Computed values

Formula	Symmetry	Case	Functional	Remark	Result	measured
Sc$_{6}$AsS$_{5}$	C2/m, #12	Ti substituting for Sc (site 2 of 2), 4.17% Ti	r²SCAN	-	density of states within about 0.4 eV of the Fermi level 0.496 states/eV per atom	-
(10$\bar{1}$0) Cd$_{6}$Se$_{5}$Te surface	P31m, #157	13.1 Å film	PBEsol	-	surface energy 0.30 J/m2	-
(100) SrAgIn$_{2}$Sn surface	I4mm, #107	9.2 Å film	r²SCAN	-	work function 3.77 eV	-
chalcopyrite copper aluminium diselenide	I$\bar{4}$2d, #122	C substituting for Se, 5% C	HSE06	-	theoretical widest gap near the Fermi level 1.896 eV; theoretical gap between filled and empty levels 0.396 eV	undoped CuAlSe2 (I-42d): band gap 2.7 eV
hexagonal cesium trichlorovanadate(II)	-	(11$\bar{2}$0) facet, 14.4 Å film	r²SCAN	not the ground state	net moment 0.60 μB/atom	-
Pt$_{2}$CuAl	P4/mmm, #123	In substituting for Cu, 8.33% In	SOGGA	-	density of states within about 0.4 eV of the Fermi level 0.212 states/eV per atom	-
ThCr2Si2-type RbCo2Se2	I4/mmm	-	r²SCAN	-	net moment 0.99 μB/atom	-
CdI2	R-3m	sheet, 3 layers	HISS	-	theoretical smallest direct gap 3.890 eV; hole mass (harmonic mean over directions) 0.756 m_e	CdI2 (P63mc): smallest direct gap 3.8 eV (at an unstated temperature, by optical reflectivity, on a single crystal)
MoGe	P2$_{1}$3, #198	-	PBEsol	-	density of states within about 0.4 eV of the Fermi level 0.699 states/eV per atom	-
Ba$_{3}$LaSn$_{2}$O$_{9}$	P$\bar{3}$m1, #164	neutral La on the Ba site (site 2 of 2), 30-atom cell, from the pure elements	SevenNet-0 (machine-learned potential)	-	defect formation energy -2.16 eV	-
SnGe2Si5	P1	B substituting for Si (site 4 of 5), 1 in 30	HSE06	-	theoretical widest gap near the Fermi level 0.537 eV; theoretical gap between filled and empty levels 0.000 eV	-
NpS	Fm-3m	(001) surface, 10.8 Å film	PBEsol	-	density of states within about 0.2 eV of the Fermi level 3.468 states/eV per atom; spin polarisation near the Fermi level 83.49 %; largest spin moment on one atom 3.473 μB	-
rocksalt neptunium monoarsenide	-	-	r²SCAN	-	density of states within about 0.2 eV of the Fermi level 1.561 states/eV per atom; mean Fermi velocity 1.084 10⁵ m/s; spin polarisation near the Fermi level 89.65 %; largest spin moment on one atom 3.547 μB	ordered moment 2.5 μB (NaCl type, single crystal, for Np, field-induced ferromagnetic state at 50 kOe, neutron diffraction)
ZnPb$_{3}$Se$_{4}$	Pm$\bar{3}$m, #221	-	r²SCAN	-	density 7.654 g/cm³; mean distance to the nearest neighbour 3.007 Å; lattice constant a 6.015 Å; mean distance from Pb to its 6 nearest neighbours 3.007 Å; mean distance from Zn to its 6 nearest neighbours 3.007 Å	-
Ba$_{2}$AuP	R$\bar{3}$m, #166	-	PBEsol	-	lowest optical phonon at the zone centre (negative if imaginary) 56.82 cm⁻¹	-
Hf2Fe7	C2/m	neutral O interstitial, 36-atom cell	vdW-DF-cx	-	density of states within about 0.4 eV of the Fermi level 0.945 states/eV per atom; spin polarisation near the Fermi level -23.16 %; net spin moment of the cell 55.81 μB; largest spin moment on one atom 2.300 μB	-